Calculated properties

Sn4Ge3C (P-43m), +1.2% uniaxial strain along [111] | PBEsol | volume: 25 Å³ per atom
B3PSb2 (P3m1) | PET-OMat-S (machine-learned potential) | volume: 16 Å³ per atom
WMo3O8 (P-6m2), -1% [1-100] uniaxial strain | rev-vdW-DF2 | volume: 11 Å³ per atom
Tl5Bi3 (I4/mcm), +0.75% [100] uniaxial strain | CHGNet 0.3.0 (machine-learned potential) | volume: 34 Å³ per atom
α-Sn | r2SCAN | volume: 35 Å³ per atom [measured: volume 34.19 Å³/atom (diffraction)]
V4Cu2C (Fd-3m) | PBE | volume: 12 Å³ per atom
PdNi6Cu2Sn3 (P-3m1), -4.5% biaxial strain in the (0001) plane | PET-OMat-S (machine-learned potential) | volume: 13 Å³ per atom
CaCNi3 (Pm-3m) | PBE | volume: 12 Å³ per atom
Eu2Cu9Co3As7 (P-6) | PBE+U | volume: 15 Å³ per atom
geikielite (MgTiO3) (R-3) | PBEsol | volume: 10 Å³ per atom [measured: volume 10.25 Å³/atom (diffraction)]
ZnN2 (I4/mmm) | PBEsol | volume: 17 Å³ per atom
Al2AsSb (R3m) | PBEsol | volume: 26 Å³ per atom
Zn3SSeTe (P3m1), -0.75% isotropic strain within the (0001) plane | PET-OMat-S (machine-learned potential) | volume: 24 Å³ per atom
LaYTa2O8 (C2) | PBEsol | volume: 13 Å³ per atom
Sn2HfGeAs4 (Cm) | r2SCAN | volume: 29 Å³ per atom
HgZnSe2 (P3m1) | PBE | volume: 27 Å³ per atom